Simulation summary

At the r2SCAN level, Be2 Cu1 In1 S4 in #121 shows a bulk modulus B0 of 85 GPa.
At the r²SCAN+rVV10 level, Na1 Nd1 Pt4 in #216 shows a bulk modulus B0 of 164 GPa.
According to r2SCAN, O4 Sn1 V1 in #65 has a bulk modulus B0 of 234 GPa.
According to r²SCAN+rVV10, trigonal barium disilicide has a bulk modulus B0 of 57 GPa. Experimentally, BaSi2 (Pnma) has a bulk modulus of 27.9 GPa.
At the r2SCAN level, Ge1 K3 Te3 in #12 shows a bulk modulus B0 of 15 GPa.
According to r2SCAN, RbPbPS4 in P212121 has a bulk modulus B0 of 17 GPa.
At the r²SCAN+rVV10 level, Ag2 Se3 Sn1 Te1 Zn1 in #8 shows a bulk modulus B0 of 53 GPa.
According to r2SCAN, Pu2C3-type thorium sesquicarbide has a bulk modulus B0 of 151 GPa.
At the r²SCAN+rVV10 level, Ca3Zr2O7 in Cmc21 shows a bulk modulus B0 of 147 GPa.
According to r2SCAN, CdAlAsTe in R3m has a bulk modulus B0 of 54 GPa.
According to r2SCAN, S1 Si1 Y2 in #63 has a bulk modulus B0 of 93 GPa.
At the r²SCAN+rVV10 level, B12 Fe1 O54 S11 in #1 shows a bulk modulus B0 of 41 GPa.